[HSE] CsIH6 (R-3m): calculated electronic band gap = 1.36 eV
[PET-OMAD-S (machine-learned potential)] BaTeBr (Immm): heat of formation = -1.75 eV/atom
[LDA] fluorite-type silica (Fm-3m): heat of formation = -2.00 eV/atom; vs experiment: SiO2 (phase not stated): formation enthalpy = -910.7 kJ/mol (298 K)
[GGA-PBEsol] Fe2PtNiN (P4/mmm): magnetic moment = 1.21 μ_B/atom
[WC] Y2SnTe4 (P1), Cm order (remark: doubtful: it includes the strain energy of another functional's geometry): energy difference ΔE with respect to the C2/m ordered configuration = 0.802 meV/atom
[rev-vdW-DF2] hexagonal palladium silicide, +2% biaxial strain in (10-10), no Poisson relaxation: density of states within about 0.2 eV of the Fermi energy = 0.226 states/eV per atom
[sX-LDA] LiCu2TaSeS3 (Cm): calculated electronic band gap = 2.54 eV
[GGA-PBEsol] Mg2As2O7 (C2/m), on the lattice of Mg2Ta2O7: electron effective mass = 0.36 mₑ
[MACE-MPA-0 (machine-learned potential)] cuprous aluminate (C2) (remark: doubtful): average volume per atom = 11.3 A^3/atom; vs experiment: CuAlO2 (R-3m): volume = 10.04 Å³/atom (diffraction)
[vdW-DF2] Zr4V4SiGe3 (Pm) (remark: doubtful: it includes the strain energy of another functional's geometry): heat of formation = -0.44 eV/atom
[HSE06@PBE] BaSrNH (Cm), +2% biaxial strain in (010), no Poisson relaxation: calculated electronic band gap = 2.81 eV
[GGA-PBEsol] CaRhPtSi2 (I-4m2): reflectance R at λ = 589 nm = 53.08 %, n at 589 nm = 2.197, imaginary part of the refractive index at 589 nm = 2.917, n at 193 nm = 1.756, imaginary part of the refractive index at 193 nm = 1.704
[r²SCAN] ScCo2Sn (P4/mmm), P4/mmm order with 33% unlike pairs (remark: doubtful): m_L (most magnetic element) = 0.036 μ_B, energy difference ΔE with respect to the Fm-3m ordered configuration = 199.7 meV/atom
[OFR2] Ba2CaS3 (P-3m1): calculated electronic band gap = 2.16 eV
[rVV10] C8H9NO (P-1): average volume per atom = 8.9 A^3/atom; vs experiment: volume = 9.31 Å³/atom (153 K, diffraction)
[MACE-MPA-0 (machine-learned potential)] Cd2PtSn (Cmc21): Hill-averaged shear modulus G_H = 18.33 GPa, E_Hill = 50.59 GPa, Hill-averaged Poisson ratio = 0.380, longitudinal sound velocity v_l (polycrystalline) = 3.013 km/s, polycrystalline transverse sound velocity = 1.326 km/s, Θ_D (elastic) = 160.4 K